DFT results

Compound	Symmetry	System	measured	Method	Remark	Result
hexagonal Gd2O3	P-3m1, #164	-3.6% biaxial strain in the (10-10) plane	unstrained Gd2O3 (Ia-3): highest zone-centre phonon 569 cm⁻¹ (powder, Raman)	rigid-ion Morse (force field)	without LO-TO splitting	highest phonon wavenumber at q = 0 (without LO–TO splitting) 494 1/cm
KNa2TlBrCl3	Pm, #6	-3% biaxial strain in the (001) plane	-	r2SCAN	-	theoretical lowest direct band-gap energy E_dir 4.083 eV
TiTaGaC	P-3m1, #164	-	-	PBEsol	-	bulk modulus 179 GPa
LiCu3TiTe4	P-43m	-	-	PET-MAD-S 1.6 (machine-learned potential)	-	ΔEf -0.5 eV atom⁻¹
α-SrUO4	-	-	-	PBEsol+U	-	ε(0) 16
Ti4VPd3	P4/mmm, #123	-	-	PBEsol	-	mean density of states in a window of roughly ±0.2 eV centred on EF 1.164 states/eV per atom; isotropic shear modulus μ (Hill approximation) 41.65 GPa; VRH-averaged elastic modulus E 115.3 GPa; single-crystal elastic constant C11 207.7 GPa; single-crystal elastic constant C12 127.8 GPa; single-crystal elastic constant C13 161.3 GPa
HfZr2VN4	I4/mmm, #139	on the lattice of HfZr2NbN4	-	PBEsol	-	mean density of states in a window of roughly ±0.2 eV centred on EF 0.446 states/eV per atom; spin polarization near EF 24.45 %; largest atomic spin magnetic moment 1.448 Bohr magnetons
Sr3CdS4	Pm-3m, #221	-	-	SevenNet-l3i5+D3(BJ) (machine-learned potential)	-	isotropic shear modulus μ (Hill approximation) 30.50 GPa; VRH-averaged elastic modulus E 77.46 GPa; single-crystal elastic constant C11 121.0 GPa; single-crystal elastic constant C12 23.64 GPa; single-crystal elastic constant C44 22.09 GPa; Poisson's ratio (Voigt–Reuss–Hill average) 0.270